Within r²SCAN+SOC, Cd$_{2}$Pb$_{2}$STe$_{3}$ [P3m1] is found to have a volume of 37.9 Å³ per atom.
AlAs$_{2}$Ga [R3m] was studied in SCAN+rVV10, where its volume equals 22.7 Å³ per atom.
BiF$_{6}$HgRb [P312] was studied in DFT (r2SCAN), where its volume equals 21.1 Å³ per atom.
O$_{4}$SiZn$_{2}$ [Cmc2$_{1}$] was studied in DFT (r2SCAN), where its volume equals 8.9 Å³ per atom. Measurements on O4SiZn2 (R-3) find a volume of 12.46 Å³/atom (diffraction).